Simulation summary

Task: estimate the r2SCAN result for UVSe3 (Pnma).
Answer: CBM effective mass 3.70 m_0

Q: What does r2SCAN give for LiO2 (Pbca)?
A: The CBM effective mass is 4.30 m_0.

Q: What does r2SCAN+rVV10 give for KMnSb (P4/nmm)?
A: The CBM effective mass is 1.40 m_0.

Task: estimate the r2SCAN result for Sr2HTeF (I-4m2).
Answer: CBM effective mass 0.65 m_0

Q: What does r2SCAN+U+rVV10 give for HgNpVI6 (P312)?
A: The CBM effective mass is 15.00 m_0.

Task: estimate the r2SCAN result for Ag4ZrS4 (I-42m).
Answer: CBM effective mass 0.49 m_0

Task: estimate the r2SCAN result for Sr2ZrF8 (C2/m).
Answer: CBM effective mass 21.00 m_0

Task: estimate the r2SCAN+U+rVV10 result for In2TiF8 (C2/m).
Answer: CBM effective mass 0.87 m_0

Task: estimate the r2SCAN result for SrIr2O6 (P-31m).
Answer: CBM effective mass 3.10 m_0

Q: What does r2SCAN give for AcScIrO6 (P312)?
A: The CBM effective mass is 7.10 m_0.

Task: estimate the r2SCAN+rVV10 result for Cs2OsO2Br4 (I4/mmm).
Answer: CBM effective mass 0.94 m_0

Q: What does r2SCAN give for SrPd(PO4)2 (C2/c)?
A: The CBM effective mass is 2.60 m_0.

Task: estimate the r2SCAN+rVV10 result for C8H20ClLiO8 (C2/c).
Answer: CBM effective mass 1.70 m_0

Task: estimate the r2SCAN result for SrHfGe2O7 (C2).
Answer: CBM effective mass 0.46 m_0

In experiments on TiS2 (C6 (CdI2 type), P-3m1), the electron mass is 1.5 m_e (9e+20 carriers per cm³, 298 K, n-type, slightly Ti-rich).
Q: What does r2SCAN+rVV10 give for TiS2 (P63/mmc)?
A: The CBM effective mass is 0.62 m_0.

Task: estimate the r2SCAN+U result for Sr2CrTaO6 (Fm-3m).
Answer: CBM effective mass 0.66 m_0

Q: What does r2SCAN+rVV10 give for NaLiPaTe3 (Cmcm)?
A: The CBM effective mass is 5.70 m_0.

Task: estimate the r2SCAN+rVV10 result for C24H14O (P21).
Answer: CBM effective mass 6.30 m_0

Task: estimate the r2SCAN+U+rVV10 result for CoHfCl6 (C2/c).
Answer: CBM effective mass 14.00 m_0

Q: What does r2SCAN+U+rVV10 give for Mn2F7 (C2/c)?
A: The CBM effective mass is 0.94 m_0.

Task: estimate the r2SCAN+U result for KNiRhF6 (Imma).
Answer: CBM effective mass 3.40 m_0

Task: estimate the r2SCAN result for Na3Y3TeS8 (R-3m).
Answer: CBM effective mass 0.49 m_0

Task: estimate the r2SCAN result for La2SnO2S3 (Pnma).
Answer: CBM effective mass 0.65 m_0

Q: What does r2SCAN+rVV10 give for C10H10O7 (P-1)?
A: The CBM effective mass is 5.10 m_0.

Q: What does r2SCAN give for SrB2O2(OH)4 (C2/c)?
A: The CBM effective mass is 0.56 m_0.

Experimentally, Bi2S3 (Pnma) has an electron mass of 0.76 m_e (polycrystal, 3.4e+19 carriers per cm³, 295 K).
Task: estimate the r2SCAN+rVV10 result for bismuthinite (Bi2S3) (Pnma).
Answer: CBM effective mass 0.51 m_0

Task: estimate the r2SCAN+rVV10 result for CsCu2I3 (Cmcm).
Answer: CBM effective mass 0.33 m_0

Task: estimate the r2SCAN result for Hf2(CN2)N2 (P-3m1).
Answer: CBM effective mass 0.90 m_0

Task: estimate the r2SCAN result for La2O2(SeO4) (C2/c).
Answer: CBM effective mass 0.76 m_0

Task: estimate the r2SCAN+rVV10 result for NaAgSn2Cl6 (R3).
Answer: CBM effective mass 1.40 m_0

Q: What does r2SCAN give for KBeAlH6 (P312)?
A: The CBM effective mass is 0.56 m_0.

Q: What does r2SCAN give for K6MgO4 (P63mc)?
A: The CBM effective mass is 0.60 m_0.